BaIn₂ [No. 74], -1.5% biaxial strain in the (001) plane / DFT-r2SCAN (remark: without LO-TO splitting) / top optical phonon 142 cm⁻¹
Ca₄BiSe₂I [No. 139], on the lattice of Ca4BiTe2I / DFT-PBEsol (remark: without LO-TO splitting) / top optical phonon 184 cm⁻¹
LiNbO3-type ZnGeO3 [R3c], +5.4% shear strain between [1-100] and [11-20] / DFT-r2SCAN (remark: without LO-TO splitting) / top optical phonon 757 cm⁻¹
MgAgCuIn [No. 216] / PET-MAD-S 1.6 (machine-learned potential) (remark: without LO-TO splitting) / top optical phonon 222 cm⁻¹
ReRh₂ [No. 63], at 5 GPa / DFT-r2SCAN (remark: without LO-TO splitting) / top optical phonon 267 cm⁻¹
1T-NbTe2 [P-3m1], -1.5% uniaxial strain along [1-100] / rVV10 (remark: without LO-TO splitting) / top optical phonon 246 cm⁻¹ [experiment: unstrained NbTe2 (monoclinic distorted 1T, C2/m): highest zone-centre phonon 254.1 cm⁻¹ (Raman spectroscopy)]
RbPCl₆ [No. 12] / DFT-r2SCAN (remark: without LO-TO splitting) / top optical phonon 439 cm⁻¹
BaPdGe3 [I4mm], -3% uniaxial strain along [110] / SevenNet-l3i5 (machine-learned potential) (remark: without LO-TO splitting) / top optical phonon 182 cm⁻¹